Computed values

hexagonal FeS (P6$_{3}$/mmc, #194) was studied in WC (remark: doubtful), where its magnetic moment equals 0.09 μ_B/atom.

Within PBEsol, NaSbF6 (Fm-3m) (+1.6% uniaxial strain along [110]) is found to have a static k value of 3.5.

Within PBE, Mg14AlGa (Amm2) (+1.5% shear strain between [100] and [001]) is found to have a computed band-gap energy of 0.00 eV.

A two-dimensional (2D) nanosheet of GeSe (ε$_{biax}$ = +0.8% in plane) was studied in PBEsol, where its total energy per atom referenced to zero strain equals 0.957 meV/atom and its avg. in-plane σ$_{2D}$ (tension > 0) equals 0.542 N/m.

orthorhombic ordered Na$_{0.5}$Li$_{0.5}$FeF$_{3}$ (Amm2, #38) (FM ordering) was studied in r2SCAN (remark: doubtful: it includes the strain energy of another functional's geometry), where its ΔE$_{f}$ equals -2.55 eV/atom.

RuRhAl2 (Fm-3m) was studied in PBE, where its ΔE$_{f}$ equals -0.90 eV/atom.

Within WC, InGaNAs (R3m) is found to have a DOS near E$_{F}$ (about ±0.2 eV) of 0.110 states/eV per atom.

Within LDA, BN (F-43m) is found to have a static k value of 6.7. Experiment gives it a static permittivity of 7.1 (cubic, 300 K, IR reflectivity).

Within PBEsol, cubic Co$_{3}$S$_{4}$ (Fd$\bar{3}$m, #227) (biaxially strained by +0.75% in the (001) plane) (remark: without LO-TO splitting) is found to have an ω$_{max}$(Γ) of 434 cm⁻¹. In experiments on Co3S4 (cubic thiospinel, Fd-3m), the highest zone-centre phonon is 389 cm⁻¹ (film, Raman spectroscopy).

Within PET-MAD-S 1.6 (machine-learned potential), monoclinic NbW$_{2}$CN$_{2}$ (Cm, #8) (biaxially strained by -0.75% in the (001) plane) is found to have an atomic volume of 10.4 Å³/atom.

Within PBEsol, trigonal CuAl$_{2}$ (P$\bar{3}$m1, #164) (lattice fixed to that of NiAl$_{2}$) is found to have a DOS near E$_{F}$ (about ±0.2 eV) of 0.237 states/eV per atom, a free-carrier plasma energy averaged over all directions of 7.680 eV, an unscreened plasma energy in the basal plane of 8.375 eV, a c-axis Drude plasma frequency of 6.056 eV, a direction-averaged ρλ of 9.771 10⁻¹⁶ Ω m² and a ρλ figure of merit for basal-plane transport of 8.626 10⁻¹⁶ Ω m².

Within PBEsol, rhombohedral TiSi$_{6}$C$_{7}$ (R3m, #160) ((0001) biaxial strain, ε$_{∥}$ = +1.5%, ε$_{⊥}$ = 0) is found to have a computed band-gap energy of 0.94 eV.

GeSnSe4 (P-3m1) was studied in PBE+D3(BJ) (remark: without LO-TO splitting), where its ω$_{max}$(Γ) equals 271 cm⁻¹.

cubic perovskite KNiF3 (Pm-3m) (+1.5% biaxial strain in the (001) plane) was studied in MACE-MPA-0 (machine-learned potential) (remark: not the ground state), where its lowest optical-branch frequency at the BZ center (negative for an imaginary mode) equals 123.3 cm⁻¹.

orthorhombic MoPN$_{3}$ (Amm2, #38) was studied in MACE-MPA-0 (machine-learned potential), where its ΔE$_{f}$ equals -0.26 eV/atom.

rhombohedral Ba$_{3}$Mn$_{2}$O$_{8}$ (R$\bar{3}$m, #166) (under uniaxial strain of +1.5% in the [0001] direction) was studied in PBEsol (remark: doubtful), where its hole effective mass m$_{h}$* harmonically averaged over directions equals 4.856 m0.

rhombohedral Hf$_{4}$C$_{3}$N (R$\bar{3}$m, #166) (biaxially strained by -2.4% in the (11$\bar{2}$0) plane) was studied in PBEsol, where its (11$\bar{2}$0) out-of-plane strain equals 1.270 %.

orthorhombic ZrNbTa$_{2}$Si$_{2}$ (Amm2, #38) (pressurized to 6 GPa) was studied in LDA, where its computed band-gap energy equals 0.00 eV.

BaZrAl6 (P4/mmm) was studied in PET-OMat-S (machine-learned potential), where its ΔE$_{f}$ equals -0.12 eV/atom.

Within HSE06, cubic ordered SnSe$_{0.75}$S$_{0.25}$ (Pm$\bar{3}$m, #221) (biaxially strained by +3.6% in the (111) plane) is found to have a computed band-gap energy of 0.00 eV. Experimentally, unstrained SnSe0.75S0.25 (alloy, Pnma) has a band gap of 0.94 eV (300 K).

cubic PbLaFeTiO$_{6}$ (F$\bar{4}$3m, #216) was studied in MACE-MPA-0 (machine-learned potential) (remark: without LO-TO splitting), where its ω$_{max}$(Γ) equals 574 cm⁻¹.

Within PBE, HfZrN2 (P-6m2) is found to have an atomic volume of 11.9 Å³/atom.

monoclinic Zn$_{2}$As$_{2}$O$_{7}$ (C2/m, #12) (biaxially strained by +2% in the (010) plane) was studied in r2SCAN, where its first-shell O bond distance (max.) equals 1.725 Å and its (010) out-of-plane strain equals -2.244 %.

Within PBE, Ga2AlN3 (Cm) (-4.5% biaxial strain in the (100) plane) is found to have a computed band-gap energy of 2.50 eV. When Ga2AlN3 (alloy, P63mc) is measured, the band gap is 4.09 eV (film, photoluminescence peak).

Within PBEsol, hexagonal CaMg$_{14}$Ta (P$\bar{6}$m2, #187) is found to have a bulk modulus B of 41 GPa.

Within AM05, Sc2InP3 (P-6m2) (at 5 GPa) is found to have a DOS near E$_{F}$ (about ±0.2 eV) of 0.199 states/eV per atom.

Within SevenNet-0 (machine-learned potential), monoclinic KFeSe$_{2}$ (C2/c, #15) (biaxially strained by -0.75% in the (001) plane) is found to have an atomic volume of 28.2 Å³/atom.

Within LDA, a sheet of ZrMo2O8 (+1% biaxial strain in its plane) (remark: doubtful) is found to have a hole effective mass m$_{h}$* harmonically averaged over directions of 5.438 m0.

Within PBE, orthorhombic Cs$_{2}$SnBr$_{3}$I$_{3}$ (Fmm2, #42) (biaxially strained by +0.75% in the (001) plane) is found to have a total energy per atom referenced to zero strain of 0.124 meV/atom and an average in-plane stress (tensile positive) of 0.074 GPa.

tetragonal ordered Zn$_{2}$Sn$_{0.5}$Si$_{0.5}$O$_{4}$ (I$\bar{4}$, #82) (biaxially strained by -1.5% in the (110) plane) was studied in r2SCAN, where its atomic volume equals 12.2 Å³/atom.

pyrite-type RuS$_{2}$ was studied in PBEsol, where its atomic volume equals 14.5 Å³/atom. As measured, it has a volume of 14.72 Å³/atom (diffraction).

Within r2SCAN+D3(BJ), tetragonal Mg$_{2}$ZnAs$_{2}$ (I4/mmm, #139) is found to have an atomic volume of 22.6 Å³/atom.